Calculated properties

compound, symmetry, case, experimental value, theory, result
C3Ge2Si, Imm2, -, -, r2SCANh, calculated minimum direct band gap 2.627 eV
rock-salt MgSe, -, -3% biaxial strain in the (001) plane, "unstrained MgSe (zincblende, F-43m): band gap 4.0 eV", GW (G0W0 from LDA), calculated minimum direct band gap 3.728 eV
ScInAu2O6, P2/m, -, -, HSE06, calculated minimum direct band gap 2.237 eV
ferroelectric orthorhombic HfO2, -, "-3% biaxial strain in the (001) plane, other dimensions held", unstrained HfO2 (phase not stated): smallest direct gap 5.9 eV, rMGGAC, calculated minimum direct band gap 5.215 eV
YNbO4, P21/c, -, YNbO4 (C2/c): band gap 4.4 eV (transmittance), RS-DDH, calculated minimum direct band gap 3.954 eV
MgCdZn4Se2Te4, C222, -, -, HSE06, calculated minimum direct band gap 2.072 eV
Sr4ZnS5, I4/mmm, -, -, r2SCANh, calculated minimum direct band gap 2.769 eV
rhombohedral LaAlO3, R-3c, +1% uniaxial strain along [11-20], "unstrained LaAlO3 (R-3c): band gap 5.6 eV (single crystal, optical measurement)", HSE06, calculated minimum direct band gap 5.083 eV
ordered K0.5Rb0.5AgO2, Amm2, at 5 GPa, -, r2SCAN0, calculated minimum direct band gap 3.844 eV
Cu2CdSiSSe3, Cm, -0.8% uniaxial strain along [100], -, PBE0, calculated minimum direct band gap 2.382 eV; elastic strain energy 0.346 meV/atom; stress along the uniaxial loading direction (positive for tension) -0.626 GPa
LaMoN3, Pmc21, -0.8% uniaxial strain along [010], -, DD-RSH-CAM+SOC, calculated minimum direct band gap 2.195 eV
ordered In0.4Al0.6As0.6P0.4, Imm2, at 6 GPa, -, r2SCANh, calculated minimum direct band gap 2.039 eV
ordered Ge0.3Si0.7, Imm2, "+1% uniaxial strain along [010], other dimensions held", -, HSE06, calculated minimum direct band gap 0.956 eV; elastic strain energy 1.197 meV/atom; stress along the uniaxial loading direction (positive for tension) 1.821 GPa
FrKI2, R-3m, -, -, r2SCAN, calculated minimum direct band gap 4.171 eV
AgAu2TeSe3I, Cm, -1.5% uniaxial strain along [001], -, RS-DDH, calculated minimum direct band gap 1.436 eV
BaNiF6, R-3m, -, -, PBEsol, calculated minimum direct band gap 1.443 eV
La3YS6, P3m1, -, -, LDA, calculated minimum direct band gap 1.873 eV
K6O2S, P-31m, at 1.5 GPa, -, HSE06, calculated minimum direct band gap 2.072 eV
Na4H4TeS3, P1, -, -, HSE06, calculated minimum direct band gap 2.009 eV
YO2, Immm, -, -, SOGGA11-X, calculated minimum direct band gap 7.307 eV
In4BiSb3, P-43m, +0.8% uniaxial strain along [001], -, CAM-B3LYP, calculated minimum direct band gap 1.651 eV; elastic strain energy 0.448 meV/atom; stress along the uniaxial loading direction (positive for tension) 0.446 GPa
ZrMnCoGe, F-43m, -, -, TASK, calculated minimum direct band gap 0.445 eV
BaPbLu4O8, Amm2, -, -, r2SCAN+rVV10+SOC, calculated minimum direct band gap 3.114 eV
ordered Mg0.5Cd0.5Te, R3m, -, -, HSE06, calculated minimum direct band gap 2.154 eV